First-principles data

When TaNdO4 (space group C2/c, #15) is calculated with r²SCAN, the static dielectric constant is 19.7. Experimentally, it has a static permittivity of 18.7 (M-type fergusonite, I2/a, ceramic, 300 K, infrared reflectivity fit).
We ran PBEsol on CuNiTh (space group Pnma, #62) and found that its calculated density is 11.24 g/cm^3 and its density of states at the Fermi energy is 0.70 per eV per atom.
When MgLi2Cs3PSeS (space group P21/m, #11) is calculated with rev-vdW-DF2, the magnetic moment per atom is 0.00 μB/atom.
We ran LDA on Sc3Y2Si4 (space group Pnma, #62) and found that its mean formation energy of a set of vacancies is 2.01 eV.
When defect chalcopyrite Ga2HgS4 is calculated with r2SCAN+rVV10, the bulk elastic modulus is 46 GPa. In experiments on it, the bulk modulus is 48.1 GPa (defect chalcopyrite, powder, high-pressure experiment).
When Al2PdNi5 (space group P4/mmm, #123) is calculated with r²SCAN, the site magnetic moment (max.) is 0.47 μ_B, the volume magnetization μ0M is 0.21 T, the unsigned degree of spin polarisation at EF is 58 % and the energy advantage of parallel spin alignment over the best alternative arrangement is 8 meV per magnetic atom.
When Rb2Ti2O5 (space group C2/m) is calculated with r²SCAN, the magnetic moment per atom is 0.00 μB/atom.
We ran PBE0 on CuSr6Ba23O30 (space group P1, #1) and found that its calculated density is 5.79 g/cm^3.
We ran r²SCAN on the (100) face of FeTiSb (space group Pnma, #62) and found that its surface energy γ is 1.16 J/m^2.
We ran r²SCAN on ZnLa4O4TeSe2 (space group I-4m2, #119) and found that its E_form is -2.93 eV per atom.
We ran r2SCAN+rVV10 on SnMg14Te16 (space group Cm, #8) and found that its E_form is -0.91 eV per atom.
We ran r2SCAN+U on Mo7Ta16CuO48 (space group P1, #1) and found that its modulus of rigidity is 84 GPa and its tensile modulus is 217 GPa.
We ran HSE06 with spin-orbit coupling on Ga2Ti6O (space group Fm-3m, #225) and found that its calculated band gap is 0.31 eV.
We ran PBEsol on Be4Pd5P (space group P4/mmm, #123) and found that its average volume per atom is 12.5 Å³/atom.
We ran r²SCAN on Sc5Si3 (space group P63/mcm, #193) and found that its average volume per atom is 19.6 Å³/atom.
We ran HSE06 on trigonal Te (space group P3121, #152) and found that its calculated band gap is 0.60 eV. In the lab, it shows a band gap of 0.33 eV (0 K).